{"formula": "TiP-type HfAs", "sg": "P63/mmc", "xc": "LDA", "DOS near EF (about ±0.2 eV) [states/eV per atom]": 0.264}
{"formula": "ScAl2BP4", "sg": "Imm2", "case": "on the lattice of GaAl2BP4", "xc": "HSE06", "DOS near EF (about ±0.2 eV) [states/eV per atom]": 0.146}
{"formula": "Rh", "sg": "Fm-3m", "xc": "PBEsol", "DOS near EF (about ±0.2 eV) [states/eV per atom]": 1.285, "mean Fermi velocity ⟨vF⟩ [10⁵ m/s]": 6.220, "G_Hill [GPa]": 174.1, "VRH Young's modulus [GPa]": 436.8, "elastic stiffness constant C11 [GPa]": 469.9, "elastic stiffness constant C12 [GPa]": 209.6, "experiment": "shear modulus 150 GPa (fcc, 293 K), Young's modulus 372 GPa (fcc), C11 413 GPa (fcc, 300 K), C12 194 GPa (single crystal)"}
{"formula": "D0a MoNi3", "xc": "PBEsol", "DOS near EF (about ±0.2 eV) [states/eV per atom]": 0.792}
{"formula": "VTiTaB3", "sg": "No. 44", "case": "constrained to the VTiTaC3 lattice", "xc": "MS2", "DOS near EF (about ±0.2 eV) [states/eV per atom]": 0.243}
{"formula": "Pb2CrWO6", "sg": "No. 225", "xc": "LDA", "DOS near EF (about ±0.2 eV) [states/eV per atom]": 0.204, "spin polarisation of the electronic states near the Fermi level [%]": -90.04, "largest single-site spin moment (m_max) [μ_B]": 2.190}
{"formula": "WTa2S2Se4", "sg": "P3m1", "xc": "MS1", "DOS near EF (about ±0.2 eV) [states/eV per atom]": 0.519}
{"formula": "Pb2CGe", "sg": "No. 160", "case": "[0001] axis strained uniaxially by -0.75%", "xc": "WC", "DOS near EF (about ±0.2 eV) [states/eV per atom]": 0.232, "mean Fermi velocity ⟨vF⟩ [10⁵ m/s]": 5.591}
{"formula": "HfTiNbSn", "sg": "No. 99", "case": "ε_biax = -1.6% in the (001) plane", "xc": "HISS", "DOS near EF (about ±0.2 eV) [states/eV per atom]": 0.417, "mean Fermi velocity ⟨vF⟩ [10⁵ m/s]": 5.416, "E_strain [meV per atom]": 6.929, "average in-plane stress (tensile positive) [GPa]": -3.666}
{"formula": "BaYCo2O5", "sg": "No. 123", "case": "NSP calculation", "xc": "PBEsol", "DOS near EF (about ±0.2 eV) [states/eV per atom]": 1.020, "energy difference ΔE relative to the calculation started from ferromagnetic (FM) order [meV per Co atom]": 45.89}
{"formula": "Y5BSe4", "sg": "I4/m", "xc": "LDA", "DOS near EF (about ±0.2 eV) [states/eV per atom]": 0.347}
{"formula": "MoNi4", "sg": "No. 166", "xc": "r2SCAN", "DOS near EF (about ±0.2 eV) [states/eV per atom]": 1.257, "spin polarisation of the electronic states near the Fermi level [%]": -56.72, "G_Hill [GPa]": 72.52, "VRH Young's modulus [GPa]": 195.5, "elastic stiffness constant C11 [GPa]": 324.0, "elastic stiffness constant C12 [GPa]": 198.1, "experiment": "Ni0.8Mo0.2 (alloy, Fm-3m): Young's modulus 189 GPa (film, electrodeposited, 29 wt% Mo, about 6 nm grains, nanoindentation)"}
{"formula": "Rb2PdPtO4", "sg": "No. 38", "case": "ε_biax = -2.4% in the (100) plane", "xc": "OFR2", "DOS near EF (about ±0.2 eV) [states/eV per atom]": 0.739}
{"formula": "Co4Pt3Ni3", "sg": "No. 156", "xc": "r2SCAN+rVV10", "DOS near EF (about ±0.2 eV) [states/eV per atom]": 0.975, "spin polarisation of the electronic states near the Fermi level [%]": -68.81, "largest single-site spin moment (m_max) [μ_B]": 2.134}
{"formula": "MgScPt4Ga2", "sg": "Amm2", "xc": "r2SCAN", "DOS near EF (about ±0.2 eV) [states/eV per atom]": 0.323}
{"formula": "NbSi", "sg": "No. 65", "xc": "LDA (VWN)", "DOS near EF (about ±0.2 eV) [states/eV per atom]": 0.524, "mean Fermi velocity ⟨vF⟩ [10⁵ m/s]": 7.244}
{"formula": "SrAu2P2", "sg": "I4/mmm", "xc": "WC", "DOS near EF (about ±0.2 eV) [states/eV per atom]": 0.262}
{"formula": "Co4Ta2Si3Ge", "sg": "No. 38", "case": "constrained to the Co4V2Si3Ge lattice", "xc": "PBEsol", "DOS near EF (about ±0.2 eV) [states/eV per atom]": 0.472}
{"formula": "Mg2AgAl", "sg": "No. 194", "case": "constrained to the Mg2CuAl lattice", "xc": "HSE12", "DOS near EF (about ±0.2 eV) [states/eV per atom]": 0.190}
{"formula": "full-Heusler MnCo2Si", "case": "ε_biax = +1.6% in the (001) plane", "xc": "SCAN", "DOS near EF (about ±0.2 eV) [states/eV per atom]": 0.285, "mean Fermi velocity ⟨vF⟩ [10⁵ m/s]": 5.508, "spin polarisation of the electronic states near the Fermi level [%]": 99.13, "largest single-site spin moment (m_max) [μ_B]": 3.136, "experiment": "unstrained MnCo2Si (L21, Fm-3m): ordered moment 3.6 μB (for Mn)"}
{"formula": "GeSb2Te4", "sg": "R-3m", "case": "+1.5% biaxial strain in the (0001) plane", "xc": "PBEsol", "DOS near EF (about ±0.2 eV) [states/eV per atom]": 0.388, "average in-plane stress (tensile positive) [GPa]": 0.831}
{"formula": "Fe3Sn", "sg": "No. 194", "case": "ε_biax = +0.5% in the (10-10) plane", "xc": "r2SCAN", "DOS near EF (about ±0.2 eV) [states/eV per atom]": 0.519, "spin polarisation of the electronic states near the Fermi level [%]": -32.51, "largest single-site spin moment (m_max) [μ_B]": 2.798, "experiment": "unstrained Fe3Sn (P63/mmc): ordered moment 2.2 μB (for Fe, saturation magnetisation)"}
{"formula": "Ti2ZrSe2Te4", "sg": "P3m1", "case": "+0.8% biaxial strain in the (0001) plane", "xc": "LDA", "DOS near EF (about ±0.2 eV) [states/eV per atom]": 0.793}
{"formula": "MnFe3PtNi", "sg": "Pmm2", "case": "at 2.5 GPa", "xc": "SOGGA", "remark": "doubtful", "DOS near EF (about ±0.2 eV) [states/eV per atom]": 0.929, "spin polarisation of the electronic states near the Fermi level [%]": -14.34, "largest single-site spin moment (m_max) [μ_B]": 2.586}